Within HSE06@PBE, the (10-11) surface of ilmenite-type LiNbO3 (space group R-3) (8.7 Å film) is found to have a calculated VBM–CBM gap of 5.53 eV. Experiment gives bulk LiNbO3 (trigonal, R3c) a band gap of 4.0 eV.

Within HSE06@PBE, YInAlGaO6 (space group R3) is found to have a calculated VBM–CBM gap of 4.66 eV.

the GaSe(11-20) surface (space group No. 194) (slab thickness = 3.8 Å) was studied in PBE, where its calculated VBM–CBM gap equals 0.00 eV. In experiments on bulk GaSe (phase not stated), the band gap is 2.02 eV.

The (11-20) surface of In2AsSb (space group P3m1) (6.7 Å film) was studied in HSE06, where its calculated VBM–CBM gap equals 1.33 eV. In the lab, InAs0.50Sb0.50 (alloy, zinc blende, F-43m) shows a band gap of 0.11 eV (film, 5 K, magneto-infrared transmission).

cubic BaSnO3 (space group No. 221) was studied in PBE0, where its calculated VBM–CBM gap equals 2.69 eV. As measured, BaSnO3 (Pm-3m) has a band gap of 2.99 eV (cubic perovskite, single crystal, 297 K, indirect, optical transmission).

Within AM05, VRuCoNiSi8 (space group No. 8) is found to have a calculated VBM–CBM gap of 0.00 eV.

A two-dimensional (2D) nanosheet of SnGeSSe (space group No. 26) (3 monolayers) was studied in HSE06@PBE, where its calculated VBM–CBM gap equals 1.16 eV.

The (110) surface of chalcopyrite ZnGeP2 (space group I-42d) (7.8 Å film) was studied in HSE03, where its calculated VBM–CBM gap equals 1.19 eV. As measured, bulk ZnGeP2 (I-42d) has a band gap of 2.0 eV (single crystal, absorption edge and electroreflectance).